With HSE06+D3, we obtain for spinel cadmium chromium selenide (remark: D3 may have made this false) a theoretical energy gap of 1.33 eV. In experiments on it, the band gap is 1.3 eV (spinel, 298 K, approximate).

With r²SCANh, we obtain for potassium tetrasilicate (K2Si4O9) [P63/m] a theoretical energy gap of 6.50 eV.

With r²SCAN0, we obtain for Ba2SmInTe5 [Cmc21] (geometry: r2SCAN-rVV10) (remark: 4f levels left out) a theoretical energy gap of 2.19 eV.

With PBE0, we obtain for rubidium dihydrogen phosphate (RbH2PO4) [I-42d] a theoretical energy gap of 7.96 eV.

Calculations on P-phase sodium niobate [Pbcm] (structure from r2SCAN relaxation) with CAM-B3LYP yield a theoretical energy gap of 6.99 eV. As measured, it has a band gap of 3.3 eV (perovskite).

Calculations on Hg2SO4 [P2/c] with vdW-DF-cx yield a theoretical energy gap of 2.14 eV.

With SCAN, we obtain for Tl3TaS4 [I-43m] a theoretical energy gap of 2.77 eV. When it is measured, the band gap is 2.7 eV (optical absorption edge).

With HSE06+D3, we obtain for alpha-lithium zinc phosphate a theoretical energy gap of 6.40 eV.